Computed values

According to HSE, MoSnPb (space group Ima2, orthorhombic) has a longitudinal speed of sound in a polycrystal of 4.651 km/s, a transverse speed of sound in a polycrystal of 2.799 km/s and an elastic Debye temperature of 332.2 K.
At the MACE-MPA-0 (machine-learned potential) level, Na$_{2}$TlInBr$_{4}$ (space group P2/m, monoclinic) (uniaxially strained by -1.5% along [100]) shows a volume of 33 Å³ per atom.
At the EAM (force field) level, Ta$_{3}$W$_{2}$Ti (space group P3m1, trigonal) shows a shear modulus (Hill average) of 83.84 GPa, a Young's modulus (Hill average) of 220.6 GPa, an elastic constant C11 of 328.8 GPa, an elastic constant C12 of 145.5 GPa, an elastic constant C13 of 127.8 GPa and an elastic constant C33 of 335.1 GPa.
According to r2SCAN+D3(BJ)-ATM, B-Ta$_{2}$O$_{5}$ has a calculated smallest direct gap of 3.878 eV. In experiments on Ta2O5 (Amm2), the band gap is 4.0 eV (powder, diffuse reflectance).
At the GGA-PBEsol level, Sr$_{2}$AgAs (space group R$\bar{3}$m, rhombohedral) shows a formation energy of -0.6 eV per atom.
At the BEEF-vdW level, CsKAgSb (space group P2$_{1}$/m, monoclinic) (-3.6% (001) biaxial strain) shows a volume of 40 Å³ per atom.
At the GGA-PBEsol level, ordered Rb$_{0.5}$K$_{0.5}$TlAu$_{2}$Te$_{2}$ (space group C2/m, monoclinic) shows a volume of 30 Å³ per atom.
At the HSE level, CuAlSnSe$_{4}$ (space group I$\bar{4}$, tetragonal) shows a calculated smallest direct gap of 1.776 eV.
At the PET-OMAD-S+D3(BJ) (machine-learned potential) level, PdPtSn$_{2}$S$_{8}$ (space group P$\bar{1}$, triclinic) shows a bulk modulus of 60 GPa.
At the optB88-vdW level, In$_{5}$Sb$_{3}$Te$_{3}$ (space group Pmm2, orthorhombic) (remark: doubtful: it includes the strain energy of another functional's geometry) shows a formation energy of -0.2 eV per atom.
At the PET-MAD-S 1.6 (machine-learned potential) level, Ti$_{3}$Ta$_{3}$Al$_{2}$C$_{4}$ (space group P$\bar{3}$m1, trigonal) (remark: without LO-TO splitting) shows a highest zone-center phonon frequency of 662 cm⁻¹.
At the GGA-PBEsol level, TaRu$_{5}$ (space group Cmmm, orthorhombic) shows a bulk modulus of 311 GPa.
According to r2SCAN+rVV10, α-KrF$_{2}$ (P = 6 GPa) has a volume of 14 Å³ per atom.
At the r²SCAN level, YPd$_{2}$Al (space group P6$_{3}$/mmc, hexagonal) shows a lattice constant a of 4.348 Å, a lattice constant c of 9.142 Å, a density of 7.293 g/cm³, a mean distance to the nearest neighbour of 2.698 Å, a shortest distance from Al to its first shell of neighbours of 2.609 Å and a longest distance from Al to its first shell of neighbours of 2.609 Å. Measurements on it find a = 4.339, c = 9.105 Å (single crystal, single-crystal X-ray diffraction).
According to r²SCAN, Ti$_{2}$Zr$_{2}$N$_{3}$ (space group C2/m, monoclinic) has an electron-phonon coupling constant λ of 0.351 and an electrons' mean free path at 300 K of 6.676 nm.
At the r²SCAN level, Fe$_{9}$Ge (space group C2/m, monoclinic) (P = 20 GPa) shows a lattice constant a of 11.82 Å, a lattice constant b of 3.926 Å, a lattice constant c of 4.828 Å, a density of 8.859 g/cm³, a mean distance to the nearest neighbour of 2.394 Å and a shortest distance from Fe to its first shell of neighbours of 2.374 Å. When Fe0.9Ge0.1 (α solid solution, Im-3m) at ambient pressure is measured, the density is 7.97 g/cm³ (heat treated at 1000 C).
At the HSEsol level, Mg$_{2}$Pd$_{2}$Al (space group Immm, orthorhombic) (uniaxially strained by +1.5% along [001]) shows a calculated band gap of 0.0 eV.
According to r²SCAN, HfZrSi (space group P4/nmm) (on the lattice of HfTiSi) has a mean distance to the nearest neighbour of 2.627 Å and a mean distance from the Zr site to its 8 nearest neighbours of 2.706 Å.
According to r2SCAN+D3(BJ), TaPt (space group P4/nmm) (-3% biaxial strain in the (100) plane) has a calculated band gap of 0.0 eV. In the lab, unstrained TaPt (phase not stated) shows a band gap of 0 eV (a metal, no gap).
According to GGA-PBEsol, HfTiN$_{2}$S (space group I4mm, tetragonal) (+0.5% (001) biaxial strain) has a lowest optical phonon at the zone centre (negative if imaginary) of 63.00 cm⁻¹.
According to HSE03, RuNi2Cu (space group P-6m2) has a calculated band gap of 0.0 eV.
According to r²SCAN, ordered Hf$_{0.5}$Ti$_{0.5}$N (space group I4$_{1}$/amd, tetragonal) has a density of states within about 0.2 eV of the Fermi level of 0.379 states/eV per atom.
According to DSH, CsRbLi2I4 (space group Imm2) (-1% biaxial strain in the (100) plane) has a calculated smallest direct gap of 6.236 eV.
According to HISS, Hg3STe2 (space group Cmc21) has a calculated smallest direct gap of 0.409 eV.
At the WC level, KAuC$_{2}$ (space group P4$_{2}$/mmc, tetragonal) ((001) in-plane biaxial strain of +2.4%, no out-of-plane cell relaxation) shows an energy relative to the unstrained cell of 18.48 meV/atom and a mean in-plane stress, positive in tension of 4.806 GPa.
According to r²SCAN, Ba3CaTe4 (space group Cmmm) (+2% biaxial strain in the (001) plane) has a lowest optical phonon at the zone centre (negative if imaginary) of 43.87 cm⁻¹, a mean electronic relative permittivity of 5.421 and a long-wavelength refractive index (mean over directions) of 2.328.
According to r²SCAN, Pt$_{5}$AgSi (space group P4/mmm, tetragonal) has a density of 16.87 g/cm³, a mean distance to the nearest neighbour of 2.536 Å, a lattice constant a of 3.924 Å, a lattice constant c of 7.105 Å and a mean distance from the Pt site to its first shell of neighbours of 2.681 Å.
At the LDA level, BaY$_{3}$Al$_{8}$ (space group P3m1, trigonal) (remark: doubtful: it includes the strain energy of another functional's geometry) shows a formation energy of -0.4 eV per atom.
At the ωB97X level, CsCdClBr$_{2}$ (space group P2$_{1}$/m, monoclinic) shows a calculated smallest direct gap of 8.927 eV.
At the r²SCAN level, GaAl$_{2}$P$_{3}$ (space group P31m, trigonal) (remark: without LO-TO splitting) shows a highest zone-center phonon frequency of 440 cm⁻¹.
At the GGA-PBEsol level, HfNbCu (space group P4/nmm, tetragonal) shows a resistivity from phonons at 300 K (in the basal plane) of 18.44 μΩ cm, a resistivity from phonons at 300 K (along c) of 49.49 μΩ cm, an electron-phonon coupling constant λ of 0.611 and an electrons' mean free path at 300 K of 4.015 nm.
At the PET-OMAD-S (machine-learned potential) level, CaAg$_{3}$Al$_{2}$ (space group Cmmm, orthorhombic) shows a bulk modulus of 78 GPa.